Calculated properties

GaIn2AlO6 (R3)
functional: SevenNet-l3i5 (machine-learned potential)
G_VRH: 77.21 GPa
polycrystalline Young's modulus (Hill): 202.7 GPa
elastic stiffness constant C11: 311.7 GPa
elastic stiffness constant C12: 144.1 GPa
elastic stiffness constant C13: 109.5 GPa
elastic stiffness constant C33: 280.5 GPa

ZnO (zinc oxide) (F-43m)
functional: r²SCAN
G_VRH: 43.24 GPa
polycrystalline Young's modulus (Hill): 118.5 GPa
elastic stiffness constant C11: 180.0 GPa
elastic stiffness constant C12: 138.8 GPa
elastic stiffness constant C44: 70.66 GPa
measured: ZnO (P63mc): shear modulus 44.2 GPa, Young's modulus 122 GPa (single crystal)

Ti3Cu2Al2 (I4mm)
functional: EAM (force field)
G_VRH: 29.43 GPa
polycrystalline Young's modulus (Hill): 78.08 GPa
elastic stiffness constant C11: 136.7 GPa
elastic stiffness constant C12: 43.49 GPa
elastic stiffness constant C13: 68.05 GPa
elastic stiffness constant C33: 72.36 GPa

SnNb2CGe2 (I-4m2)
functional: PET-OMAD-S (machine-learned potential)
G_VRH: 20.03 GPa
polycrystalline Young's modulus (Hill): 54.99 GPa
elastic stiffness constant C11: 95.77 GPa
elastic stiffness constant C12: 46.29 GPa
elastic stiffness constant C13: 96.74 GPa
elastic stiffness constant C33: 156.4 GPa

NbSiC2 (P63mc)
functional: SevenNet-0 (machine-learned potential)
remark: doubtful: it relaxed to a cell whose proportions differ from the given one's by over 8%
G_VRH: 58.96 GPa
polycrystalline Young's modulus (Hill): 160.0 GPa
elastic stiffness constant C11: 287.7 GPa
elastic stiffness constant C12: 143.1 GPa
elastic stiffness constant C13: 159.2 GPa
elastic stiffness constant C33: 203.2 GPa

FeTaO2Se2 (P2/m)
functional: PET-OMat-S (machine-learned potential)
G_VRH: 46.15 GPa
polycrystalline Young's modulus (Hill): 120.3 GPa
Poisson's ratio ν_H in the Hill approximation: 0.304
isotropic aggregate V_P: 4.821 km s⁻¹
v_t (polycrystal): 2.560 km s⁻¹
elastic Debye temperature θ_D: 332.7 K

hexagonal-diamond germanium (P6_3/mmc)
functional: GFN1-xTB (tight binding)
G_VRH: 30.05 GPa
polycrystalline Young's modulus (Hill): 78.82 GPa
energy per atom referenced to the P43212 structure: -150.7 meV atom⁻¹
Poisson's ratio ν_H in the Hill approximation: 0.312
empirically predicted hardness H_V: 4.537 GPa
isotropic aggregate V_P: 4.709 km s⁻¹
measured: Ge (Fd-3m): shear modulus 54.8 GPa, Young's modulus 128 GPa, microindentation hardness 7.8 GPa, longitudinal speed of sound 5.41 km/s; Ge (diamond cubic, Fd-3m): Poisson's ratio 0.278 (125 to 375 K)

CrVO3 (R-3)
functional: MACE-MPA-0 (machine-learned potential)
G_VRH: 78.02 GPa
polycrystalline Young's modulus (Hill): 208.5 GPa
elastic stiffness constant C11: 324.2 GPa
elastic stiffness constant C12: 171.0 GPa
elastic stiffness constant C13: 159.7 GPa
elastic stiffness constant C33: 284.2 GPa

HfCuAl (F-43m)
functional: PET-OMat-S (machine-learned potential)
G_VRH: 59.44 GPa
polycrystalline Young's modulus (Hill): 151.6 GPa
elastic stiffness constant C11: 202.4 GPa
elastic stiffness constant C12: 67.17 GPa
elastic stiffness constant C44: 54.55 GPa
Poisson's ratio ν_H in the Hill approximation: 0.275

Mo4Se5Te3 (P3m1)
functional: PET-MAD-S 1.6+D3(BJ) (machine-learned potential)
G_VRH: 29.69 GPa
polycrystalline Young's modulus (Hill): 71.86 GPa
elastic stiffness constant C11: 151.7 GPa
elastic stiffness constant C12: 23.23 GPa
elastic stiffness constant C13: 10.19 GPa
elastic stiffness constant C33: 45.08 GPa

B3 beryllium sulfide
functional: PET-OMat-S (machine-learned potential)
G_VRH: 64.97 GPa
polycrystalline Young's modulus (Hill): 158.1 GPa
elastic stiffness constant C11: 155.8 GPa
elastic stiffness constant C12: 61.44 GPa
elastic stiffness constant C44: 80.50 GPa
Poisson's ratio ν_H in the Hill approximation: 0.216

2H-gallium arsenide
functional: r²SCAN
G_VRH: 46.73 GPa
polycrystalline Young's modulus (Hill): 115.5 GPa
elastic stiffness constant C11: 140.6 GPa
elastic stiffness constant C12: 46.04 GPa
elastic stiffness constant C13: 27.03 GPa
measured: GaAs (F-43m): shear modulus 46.6 GPa, Young's modulus 116 GPa